DFT results

compound, space group, functional, bulk modulus [GPa], measured
Sr6TaO8, "Fm-3m, #225", DFT (r2SCAN), 88, -
Ag2MgGeS4, "I-4, #82", DFT (r2SCAN), 60, -
Th6MnHg2, P-62m, DFT (r2SCAN), 63, -
V2C, "P-3m1, #164", DFT (r2SCAN), 237, -
Cu54Au11, "P-6, #174", DFT (r2SCAN), 156, -
Ti4MnBi2, "I4/mcm, #140", DFT (r2SCAN), 82, -
Sn5Se7, "P2_1/m, #11", DFT (r2SCAN), 14, -
cubic FeSe2, -, DFT (r2SCAN), 124, "FeSe2 (marcasite-type orthorhombic, Pnnm): bulk modulus 121.6 GPa (single crystal, 300 K, single-crystal X-ray microdiffraction in diamond anvil cell)"
Bi4Se2S, R-3m, r2SCAN+D4, 34, -
RbNa8Hg4, I4/mmm, r2SCAN+rVV10, 16, -
YThIr2, "Amm2, #38", DFT (r2SCAN), 132, -
MgTi4Co5, "R-3m, #166", r2SCAN+rVV10, 153, -
Y7Rh2Te2, "Imm2, #44", DFT (r2SCAN), 65, -
Cu2PSe4, "I-42m, #121", DFT (r2SCAN), 41, -
CaV2O6, C2/m, DFT (r2SCAN), 34, "bulk modulus 49.1 GPa (powder, high-pressure synchrotron X-ray diffraction)"
Ti4PdZn, "P4/mmm, #123", r2SCAN+rVV10, 138, -